## barium gallium selenide (BaGa2Se4) [I4/m]
MACE-MPA-0 (machine-learned potential) results
elastic constant C44: 2.01 GPa
Poisson's ratio (Hill average): 0.349

## Ti4PtPd [P4/mmm]
r2SCAN results
volume: 15.9 Å³/atom

## intermetallic Ba2Ca6ZnAg3 [I4mm]
MS-B86bl results
remark: doubtful: it includes the strain energy of another functional's geometry
formation energy: -0.15 eV/atom

## MoTaGe2Si2 [C2/m]
r²SCAN+SOC results
formation energy: -0.23 eV/atom

## cesium silver chloride (Cs5AgCl4) [I4/mmm], +1.6% strain along the [001] axis, no transverse cell relaxation
PET-MAD-S 1.6 (machine-learned potential) results
remark: without LO-TO splitting
highest zone-center phonon: 131 cm-1

## SiGeS2Se2 [P-3m1]
rVV10 results
remark: without LO-TO splitting
highest zone-center phonon: 494 cm-1

## InLi2RbBr4Cl2 [P-1]
r2SCAN results
formation energy: -1.71 eV/atom

## SrPbF6 (strontium hexafluoroplumbate(IV)) [Fm-3m]
PBEsol results
static dielectric constant: 5.1

## intermetallic SrMgAg2In2 [P-3m1], [1-100]–[0001] shear strain: +1.5%
r2SCAN results
remark: without LO-TO splitting
highest zone-center phonon: 187 cm-1

## intermetallic Ni2CuIn [P4/mmm]
BLYP results
density of states within about 0.2 eV of the Fermi level: 0.397 states/eV per atom
mean Fermi velocity: 4.021 10⁵ m/s

## Ga4InPAs4 [R3m], -0.75% (0001) biaxial strain
GFN1-xTB (tight binding) results
volume: 23.7 Å³/atom

## GaAlSe3 [Cc], on the lattice of GaAlS3
HSE06 results
calculated band gap: 2.30 eV

## YScW10 [C2/m]
WC results
density of states within about 0.4 eV of the Fermi level: 0.657 states/eV per atom

## intermetallic FePtNi [I4mm]
HSE06 results
remark: doubtful: it relaxed to a cell whose proportions differ from the given one's by over 8%
transverse speed of sound in a polycrystal: 2.560 km/s
elastic Debye temperature: 361.3 K

## chalcopyrite cadmium germanium diphosphide [I-42d], +1% (001) biaxial strain
r2SCAN results
volume: 22.6 Å³/atom
measured: unstrained CdGeP2 (I-42d): volume = 22.15 Å³/atom (diffraction)

## BaAg2HfSeS3 [P1]
r2SCAN results
formation energy: -1.31 eV/atom